* TaMo4 (I4/m), +2.4% biaxial strain in the (001) plane: EAM (force field) (remark: without LO-TO splitting) top zone-centre optical mode 233 cm-1
* Hf1 P2 Sc1 Ti2 (I4mm, No. 107): DFT-PBEsol B_0 146 GPa
* Al1 Ga1 N1 P1 (R3m, No. 160): WC cell volume per atom 15.5 Å³/atom
* ordered Sn₀.₄Ge₀.₆ (R-3m, No. 166): DFT-PBEsol (remark: without LO-TO splitting) top zone-centre optical mode 259 cm-1
* Al3 In1 P3 Sb1 (Pmm2, No. 25), under biaxial strain of +1.5% in the (001) plane: hybrid DFT (HSE06) calculated bandgap 1.59 eV
* Ni1 Si4 Ti1 (C2/m, No. 12): hybrid DFT (HSE06) cell volume per atom 14.5 Å³/atom
* Ag1 Cd1 Ge1 Na1 Se4 (I-4, No. 82): rev-vdW-DF2 (remark: doubtful: it includes the strain energy of another functional's geometry) formation enthalpy -0.47 eV/atom
* Au1 Hf4 Ir1 (P4/mmm, No. 123), uniaxial strain ∥ [001]: +3%: hybrid DFT (HSE06) (remark: doubtful) E(ε) − E(0) 5.707 meV atom⁻¹
* Hf1 Mo1 Si1 (Ima2, No. 46): revTPSS calculated bandgap 0.00 eV
* LuCo3B2 (P6/mmm): DFT (LDA) cell volume per atom 10.0 Å³/atom; vs lab value: volume = 10.77 Å³/atom (diffraction)
* Al3 Ga2 In1 N6 (Cm, No. 8), under biaxial strain of +1.5% in the (001) plane: PET-OMAD-S+D3(BJ) (machine-learned potential) cell volume per atom 11.5 Å³/atom
* ordered Hg₀.₅Zn₀.₅Se (P3m1, No. 156): hybrid DFT (HSE06) calculated direct band gap 0.612 eV
* Al1 Nb1 Ti1 (Imma, No. 74): MS-PBEl N(E) within ~0.2 eV of E_F 0.915 states/eV per atom
* As3 Ga2 In2 P1 (P3m1, No. 156): PET-OMAD-S (machine-learned potential) (remark: without LO-TO splitting) top zone-centre optical mode 315 cm-1
* Na2Mg2SbAs (P4mm), 1 + 1 superlattice: CAM-B3LYP calculated bandgap 3.97 eV
* Ba2 Pb1 Se3 Sr1 Te1 (Pm, No. 6): DFT-PBEsol cell volume per atom 33.6 Å³/atom
* Mg1 O6 Ta2 (C2/m, No. 12): hybrid DFT (HSE06) (remark: doubtful: the cells may differ in a second way, such as a distortion that only some of them made, so their differences needn't come from the stated change) calculated bandgap 6.16 eV; vs lab value: Mg1 O6 Ta2 (P42/mnm): band gap = 4.28 eV (absorption edge in optical transmission)
* Al6 Co1 Ir2 Ti3 (Cmmm, No. 65): hybrid DFT (HSE06) (remark: without LO-TO splitting) top zone-centre optical mode 384 cm-1
* Cd4 Hg1 Se1 Te4 (R3m, No. 160): hybrid DFT (HSE06) cell volume per atom 34.0 Å³/atom
* AlN (F-43m), +1.5% uniaxial strain along [001]: DFT (r2SCAN) calculated direct band gap 4.821 eV; vs lab value: AlN (F-43m): smallest direct gap = 5.93 eV (film, spectroscopic ellipsometry)
* Al2 Cu1 Ti1 (P4mm, No. 99): hybrid DFT (HSE06) calculated bandgap 0.00 eV
* Cu1 Pt2 (C2/c, No. 15): DFT-PBEsol cell volume per atom 14.0 Å³/atom
* Co3 Fe2 Ga2 Rh1 (Fmmm, No. 69): PBEsol+DMFT calculated bandgap 0.00 eV
* Ca1 Mg1 O4 Sr2 (Cmmm, No. 65): DFT-PBEsol harmonic average of the effective mass of holes over crystal directions 1.006 m_e, Voigt–Reuss–Hill shear modulus 60.71 GPa, E_VRH 151.3 GPa, highest zone-center phonon frequency of the computed cell 516.3 cm-1, Poisson's ratio (Voigt–Reuss–Hill average) 0.246, polycrystalline longitudinal sound velocity 6.443 km/s